Simulation summary

formula & space group & theory & magnetic moment [μB per atom] & experiment \\
\hline
orthorhombic Fe$_{2}$P & - & DFT-r2SCAN & 1.0 & Fe2P (P-62m): saturation moment per atom = 0.98 μB (single crystal, 4.2 K, magnetization along the principal axes) \\
Sr$_{3}$Fe$_{2}$O$_{8}$ & C2/m & DFT-r2SCAN & 0.0 & - \\
Ba3Fe2PtO9 & C2/m & DFT-r2SCAN & 0.0 & - \\
PuSBr & Pmmn & r2SCAN+rVV10 & 0.0 & - \\
Pu$_{3}$IBr$_{7}$ & Cm & r2SCAN+rVV10 & 1.5 & - \\
Ta$_{3}$VO$_{8}$ & Cm & DFT-r2SCAN & 0.0 & - \\
YCo$_{5}$Si$_{3}$ & P6$_{3}$/m & DFT-r2SCAN & 0.2 & - \\
BaSrZnAl & R3m & r2SCAN+rVV10 & 0.2 & - \\
La$_{2}$Fe$_{3}$ & P$\bar{3}$m1 & r2SCAN+rVV10 & 0.0 & - \\
Ba$_{3}$CrO$_{5}$ & I4/mcm & r2SCAN+U & 0.0 & - \\
GdMo$_{2}$Al$_{4}$ & I4/mmm & DFT-r2SCAN & 1.0 & - \\
Sc$_{3}$S$_{2}$ & R$\bar{3}$m & DFT-r2SCAN & 0.2 & - \\